First-principles data

* AuCd$_{3}$ (Pm$\bar{3}$m), (111)-oriented surface, 9.8 Å film: DFT (PBE) calculated band-gap energy 0.00 eV
* TiSnS$_{3}$Se (P3m1), substitutional As on the Se site (As$_{\mathrm{Se}}$), 1 in 4: DFT-LDA (remark: doubtful) total magnetic moment per cell 0.000 μB, largest local magnetic moment (spin contribution) 0.000 μB
* Ga$_{3}$PAs$_{2}$ (P6$_{3}$mc), (10$\bar{1}$0)-oriented surface, 10.2 Å film: RPBE (remark: doubtful: it includes the strain energy of another functional's geometry) surface energy per unit area 0.43 J m⁻²
* Mg$_{2}$Sn$_{2}$As$_{3}$ (R3m), (11$\bar{2}$0)-oriented surface, 6.1 Å film: DFT (PBE) work function φ 4.26 eV
* dhcp Al (P6$_{3}$/mmc), substitutional B dopant (B$_{\mathrm{Al}}$) (site 2 of 2), 1 in 36: DFT (PBE) substitution energy E$_{sub}$ 2.03 eV
* ScAlGa (Imma): DFT-LDA (remark: doubtful: it includes the strain energy of another functional's geometry) formation energy from the elements -0.57 eV atom⁻¹
* In2TeSe (P4/mmm): SevenNet-0 (machine-learned potential) (remark: without LO-TO splitting) ω$_{max}$(Γ) 103 cm⁻¹
* NbW3 (Cmmm), (010) surface, 9.0 Å film: PET-MAD-S 1.6 (machine-learned potential) surface energy per unit area 3.19 J m⁻²
* HfZrTaS6 (Cm): optB88-vdW D(E) averaged from about 0.2 eV below to about 0.2 eV above E$_{F}$ 0.310 states/eV per atom
* cubic BaZrO$_{3}$, neutral missing Ba atom (v$_{\mathrm{Ba}}$), 40-atom cell: DFT (PBE) (remark: doubtful: the moment doesn't fit the electron count, so bands are partly filled on this k-mesh) calculated largest eigenvalue gap in the neighborhood of the Fermi level 3.352 eV, calculated energy of the lowest unoccupied state relative to the highest occupied state 0.000 eV; vs expt.: undoped BaZrO3 (cubic perovskite, Pm-3m): band gap = 4.8 eV (powder, UV-visible spectroscopy)
* PbGePBr (Pmn21), sheet, 1 layer: rev-vdW-DF2 calculated band-gap energy 0.77 eV
* Hg$_{3}$O$_{2}$Cl$_{2}$ (P2$_{1}$/c), (001)-oriented surface, 9.6 Å film: PBE+D3 (remark: doubtful: the cells may differ in a second way, such as a distortion that only some of them made, so their differences needn't come from the stated change) calculated lowest direct band-gap energy E$_{dir}$ 1.885 eV
* ordered Hf$_{0.75}$Ti$_{0.25}$O$_{2}$ (I$\bar{4}$2m), neutral H at an interstitial site (H$_{\mathrm{i}}$), 24-atom cell, from the pure elements: SevenNet-0 (machine-learned potential) defect formation enthalpy ΔH$_{f}$ 1.41 eV
* defect chalcopyrite HgGa$_{2}$Se$_{4}$ (I$\bar{4}$), neutral Hg antisite on the Ga site (Hg$_{\mathrm{Ga}}$) (site 1 of 2), 35-atom cell, from the pure elements: r2SCAN meta-GGA defect formation enthalpy ΔH$_{f}$ 2.35 eV
* HfSnSeS$_{3}$, two-dimensional crystal: DFT (PBEsol) work function φ 6.20 eV
* TiSiO$_{4}$ (Cmmm): DFT (PBEsol) (remark: doubtful) relative permittivity ε$_{r}$ (electronic contribution, averaged over directions) 5.865
* PbAl$_{2}$SnO$_{6}$ (R3), neutral Al antisite on the Pb site (Al$_{\mathrm{Pb}}$), 40-atom cell, from the pure elements: DFT-LDA (remark: doubtful: it includes the strain energy of another functional's geometry) defect formation enthalpy ΔH$_{f}$ -2.40 eV
* ZrSiC2 (R3m), (11-20) surface, 4.9 Å film: PBE+rVV10L work function φ 3.66 eV
* TaInSe$_{2}$ (P$\bar{6}$m2), (11$\bar{2}$0)-oriented surface, 5.1 Å film: DFT (PBE) (remark: doubtful: it includes the strain energy of another functional's geometry) surface energy per unit area 0.79 J m⁻²
* GaSe, neutral Ga antisite on the Se site (Ga$_{\mathrm{Se}}$) in a sheet, 36-atom cell, Ga-rich: DFT (PBEsol) defect formation enthalpy ΔH$_{f}$ 2.00 eV
* ordered MoS$_{0.75}$Se$_{0.5}$Te$_{0.75}$ (Cm), substitutional I on the Te site (I$_{\mathrm{Te}}$) (site 1 of 3), 8.33% I: PBE+D3(BJ) unit-cell edge length a 26.47 Å, lattice parameter b 3.311 Å, c-axis length 5.671 Å, ⟨d$_{NN}$⟩ (dopant site, 3-fold coordination) 2.787 Å, ΔV/V (per-atom volumes) -0.232 %
* SnSTe (P3m1), substitutional Cl on the S site (Cl$_{\mathrm{S}}$) (site 1 of 2), 1 in 8: PBE+D3(BJ) D(E) averaged from about 0.4 eV below to about 0.4 eV above E$_{F}$ 0.483 states/eV per atom
* AlCu (P$\bar{1}$), substitutional Ge on the Al site (Ge$_{\mathrm{Al}}$) (next to 5 Al and 6 Cu), 1 in 15: PET-MAD-S 1.6 (machine-learned potential) substitution energy E$_{sub}$ 0.73 eV
* ordered Hf$_{0.5}$Zr$_{0.5}$Si (Pmn2$_{1}$), (100)-oriented surface, 5.6 Å film: PW91 calculated band-gap energy 0.00 eV
* TiAl$_{3}$ (C2/m), neutral missing Al atom (v$_{\mathrm{Al}}$) (next to 12 Al), 24-atom cell, Ti-rich: DFT (PBEsol) defect formation enthalpy ΔH$_{f}$ 0.75 eV
* PbCdSnTe3 (P3m1), (11-20) surface, 8.8 Å film: r2SCAN meta-GGA surface energy per unit area 0.18 J m⁻²
* NbMoN2 (P3m1), neutral Mo-on-Nb antisite (site 2 of 2), 32-atom cell: optB88-vdW D(E) averaged from about 0.4 eV below to about 0.4 eV above E$_{F}$ 0.335 states/eV per atom
* Zr$_{3}$Ta$_{2}$C$_{5}$ (C2/m): r2SCAN meta-GGA unit-cell edge length a 5.629 Å, lattice parameter b 3.250 Å, c-axis length 13.46 Å
* cubic AlAs, (110)-oriented surface, 8.1 Å film: PET-MAD-S 1.6 (machine-learned potential) surface energy per unit area 0.83 J m⁻²
* Cd$_{6}$Te$_{4}$SSe (Cm): Stillinger-Weber (force field) mean atomic volume 31.2 Å^3/atom
* ordered Si$_{0.75}$Ge$_{0.25}$PBr (C2): rev-vdW-DF2 average bond length from Si to its 2 closest atoms 2.181 Å, average bond length from Ge to its 2 closest atoms 2.184 Å
* pyrite-type SnO$_{2}$ (Pa$\bar{3}$), (001)-oriented surface, 10.2 Å film: HSE03 calculated band-gap energy 1.72 eV; vs expt.: bulk SnO2 (P42/mnm): optical gap = 3.63 eV (powder, diffuse reflectance)